Crystal; Symmetry; System; Theory; Result; expt.
Sn3SiO8; Immm; -; PET-OMAD-S (machine-learned potential); "G_Hill 91.58 GPa; Young's modulus E in the Hill approximation 238.3 GPa; highest Γ-point phonon frequency of the simulation cell 795.9 cm-1; enthalpy of mixing ΔH_mix from the P42/mnm end members SnO2 and SiO2 82.60 meV/atom; VRH Poisson's ratio 0.301; polycrystalline longitudinal sound velocity 7.079 km/s"; -
cubic Cs4I3Br; Im-3m; -; PET-OMAD-S (machine-learned potential); "G_Hill 7.90 GPa; Young's modulus E in the Hill approximation 19.72 GPa; highest Γ-point phonon frequency of the simulation cell 72.97 cm-1; enthalpy of mixing ΔH_mix from the Pm-3m end members CsBr and CsI 10.27 meV/atom; VRH Poisson's ratio 0.248; polycrystalline longitudinal sound velocity 2.242 km/s"; -
zinc-blende aluminum arsenide; F-43m; -; PET-OMAD-S (machine-learned potential); "G_Hill 36.56 GPa; Young's modulus E in the Hill approximation 92.89 GPa; C11 99.77 GPa; C12 51.28 GPa; C44 48.15 GPa; VRH Poisson's ratio 0.270"; shear modulus 42.4 GPa, Young's modulus 116 GPa, C11 120 GPa, C12 57.5 GPa (zincblende), C44 59.9 GPa (zinc blende, 77 K), Poisson's ratio 0.3 (zincblende)
fergusonite LaNbO4; C2/c; -; DFT (PBEsol); "G_Hill 54.86 GPa; Young's modulus E in the Hill approximation 144.2 GPa; VRH Poisson's ratio 0.314; polycrystalline longitudinal sound velocity 5.788 km/s; transverse wave speed c_T in a polycrystalline solid 3.013 km/s"; -
zinc-blende SiGe; F-43m; -; PET-OMAD-S (machine-learned potential); "G_Hill 46.44 GPa; Young's modulus E in the Hill approximation 115.9 GPa; C11 120.8 GPa; C12 54.38 GPa; C44 58.12 GPa; VRH Poisson's ratio 0.248"; -
CdHgTe2; P3m1; -; DFT (PBEsol); "G_Hill 13.29 GPa; Young's modulus E in the Hill approximation 36.04 GPa; C11 60.63 GPa; C12 35.41 GPa; C13 28.03 GPa; C33 70.81 GPa"; -
tetragonal Al2TaRu; I4/mmm; -; PET-OMAD-S (machine-learned potential); "G_Hill 56.95 GPa; Young's modulus E in the Hill approximation 154.0 GPa; C11 232.4 GPa; C12 204.0 GPa; C13 105.1 GPa; C33 276.3 GPa"; -
hexagonal NbVC2; P-6m2; -; PET-OMat-S (machine-learned potential); "G_Hill 72.32 GPa; Young's modulus E in the Hill approximation 195.8 GPa; C11 297.1 GPa; C12 254.4 GPa; C13 88.04 GPa; C33 555.5 GPa"; -
zinc-blende CdS; F-43m; -; PET-OMAD-S (machine-learned potential); "G_Hill 16.58 GPa; Young's modulus E in the Hill approximation 45.54 GPa; C11 72.17 GPa; C12 53.96 GPa; C44 24.74 GPa; VRH Poisson's ratio 0.374"; "CdS (P63mc): Young's modulus 45 GPa, Poisson's ratio 0.364 (isotropic average of measured elastic constants); CdS (hexagonal, P63mc): shear modulus 15 GPa (293 K, polycrystal average from single-crystal data)"
cubic WZr3N4; Pm-3m; -; PET-OMat-S (machine-learned potential); "G_Hill 108.1 GPa; Young's modulus E in the Hill approximation 285.2 GPa; C11 513.0 GPa; C12 137.3 GPa; C44 73.42 GPa; VRH Poisson's ratio 0.319"; -
zinc-blende BeSe; F-43m; -; PET-OMAD-S (machine-learned potential); "G_Hill 51.27 GPa; Young's modulus E in the Hill approximation 125.5 GPa; C11 124.0 GPa; C12 51.68 GPa; C44 64.76 GPa; VRH Poisson's ratio 0.224"; -
tetragonal Sn2GeSi; P-4m2; +1.2% equibiaxial strain in (001); DFT (PBEsol); "G_Hill 34.08 GPa; Young's modulus E in the Hill approximation 84.34 GPa; C11 104.2 GPa; C12 18.83 GPa; C13 38.00 GPa; C33 83.68 GPa"; -